PBEsol gives FeCr2S4 in #12 a V/N of 12.9 Å³ per atom. As measured, FeCr2S4 (Fd-3m) has a volume of 17.85 Å³/atom (diffraction).

LDA predicts that GeSSe in I212121 (remark: doubtful: it relaxed to a cell whose proportions differ from the given one's by over 8%) has a V/N of 23.7 Å³ per atom.

r2SCAN gives beta-Al2TiO5 in #63 (-0.75% (100) biaxial strain) a V/N of 10.1 Å³ per atom.

HSE06 gives La2AgCu in #225 a formation energy of -0.19 eV atom⁻¹.

PBEsol gives Li5CuO4 in C2/m (-1% biaxial strain in the (100) plane) an energy relative to the unstrained structure of 0.936 meV atom⁻¹ and a half-trace of the in-plane stress tensor (compression negative) of -1.624 GPa.

MS1 gives CaRh2O6 in #162 (remark: doubtful: the average over energy may be far from the value at the Fermi level itself, and can even change the other way) a density of states within about 0.2 eV of the Fermi energy of 0.470 states/eV per atom.

EV93 predicts that CsLuS2O8 in #164 has a conduction-band effective mass of 0.62 m₀.

SevenNet-l3i5 (machine-learned potential) gives AgTl2TaO4 in #8 an incompressibility of 28 GPa.

PET-OMat-S (machine-learned potential) predicts that ZrIrPtZn in I-4m2 has a modulus of rigidity (Hill average) of 65.67 GPa, an E_VRH of 176.2 GPa, a single-crystal elastic constant C11 of 223.7 GPa, a single-crystal elastic constant C12 of 160.6 GPa, a single-crystal elastic constant C13 of 159.9 GPa and a single-crystal elastic constant C33 of 262.2 GPa.

PBEsol gives Cs4TlI4Cl in I4 (-1.6% uniaxial strain along [100]) (remark: without LO-TO splitting) a highest optical phonon frequency at Γ of 110 cm-1.

PET-OMat-S (machine-learned potential) gives RbCa2TaO5 in Immm (remark: without LO-TO splitting) a highest optical phonon frequency at Γ of 703 cm-1.

r2SCAN predicts that BaVBiO6 in #149 has a calculated lowest direct bandgap of 1.354 eV.

PBEsol gives TiPd2 in I4/mmm (+1% uniaxial strain along [100]) (remark: without LO-TO splitting) a highest optical phonon frequency at Γ of 213 cm-1.

HSE06+D3(BJ) predicts that La2SeO5 in #39 (remark: doubtful) has a hole eff. mass (directional harmonic avg.) of 2.662 m₀.

MACE-MPA-0 (machine-learned potential) gives VRu3 in #221 a formation energy of -0.07 eV atom⁻¹.

r2SCAN predicts that Ag2HgSnS2Se2 in Fmm2 (remark: without LO-TO splitting) has a highest optical phonon frequency at Γ of 315 cm-1.

r2SCAN predicts that Li2NaInCl6 in R3 (-0.8% biaxial strain in the (10-10) plane) has a lowest q = 0 optical phonon frequency ν_opt (minus sign if imaginary) of 89.56 cm-1.

PBEsol predicts that CuNbO3 in #12 (+1.5% (100) biaxial strain) has an energy relative to the unstrained structure of 1.674 meV atom⁻¹ and a half-trace of the in-plane stress tensor (compression negative) of 1.298 GPa.

PBEsol gives Hf4NbMoC6 in #12 a S-wave velocity of the polycrystalline material of 4.229 km s⁻¹ and an elastic Debye temperature θD of 614.0 K.

LAK gives rock-salt GeSe in #225 a V/N of 23.8 Å³ per atom. Experimentally, GeSe (Pnma) has a volume of 22.91 Å³/atom (diffraction).

r2SCAN predicts that ordered Mg0.4Zn0.6S in #119 (lattice fixed to that of Mg2Zn3Se5) has an average distance from each atom to its closest neighbor of 2.485 angstrom and an average S-site bond length (4 nearest neighbors) of 2.503 angstrom.

LDA predicts that YLu2F3Br6 in #12 has a calculated lowest direct bandgap of 3.612 eV.

r2SCAN predicts that Na2ZrBr6 in #225 (remark: doubtful) has a hole eff. mass (directional harmonic avg.) of 1.147 m₀.

PET-OMat-S (machine-learned potential) gives Hf6Nb2MoIn3 in Cmmm a lowest q = 0 optical phonon frequency ν_opt (minus sign if imaginary) of 51.15 cm-1.